Simulation summary

As measured, TiCu (P4/mmm) has a volume of 14.08 Å³/atom (diffraction). Calculations on TiCu (R-3m, rhombohedral) with EAM (force field) (remark: doubtful: it relaxed to a cell whose proportions differ from the given one's by over 8%) yield a volume of 15 Å³ per atom. In experiments on K2ReBr6 (Fm-3m), the volume is 31.65 Å³/atom (diffraction). Calculations on cubic K2ReBr6 (Fm-3m) with PET-OMat-S (machine-learned potential) (remark: not the ground state) yield a volume of 34 Å³ per atom. As measured, unstrained Ca3Mn2O7 (Cmcm) has a volume of 11.21 Å³/atom (diffraction). Calculations on Ca<sub>3</sub>Mn<sub>2</sub>O<sub>7</sub> (Cmcm, orthorhombic) ([001] axis strained uniaxially by -1.2%) with MACE-MPA-0+D3(BJ) (machine-learned potential) yield a volume of 11 Å³ per atom. Calculations on SnMgO2 (P4mm) with PBE+D3(BJ) yield a volume of 17 Å³ per atom. When H2O (R-3) is measured, the volume is 8.45 Å³/atom (diffraction). With SevenNet-l3i5+D3(BJ) (machine-learned potential), we obtain for H<sub>2</sub>O (P4<sub>2</sub>nm, tetragonal) a volume of 6 Å³ per atom. In experiments on Ni6MnO8 (Fm-3m), the volume is 9.60 Å³/atom (diffraction). With MACE-MPA-0 (machine-learned potential), we obtain for murdochite-type Ni<sub>6</sub>MnO<sub>8</sub> (remark: not the ground state) a volume of 10 Å³ per atom. With DFT (PBEsol), we obtain for K<sub>2</sub>W<sub>3</sub>O<sub>9</sub> (P-3m1, trigonal) ([11-20] axis strained uniaxially by -1.5%) a volume of 12 Å³ per atom. Experiment gives unstrained Ba2MgWO6 (Fm-3m) a volume of 13.32 Å³/atom (diffraction). With DFT (PBEsol), we obtain for cubic double perovskite Ba<sub>2</sub>MgWO<sub>6</sub> (biaxially strained by -0.8% in the (001) plane) a volume of 13 Å³ per atom.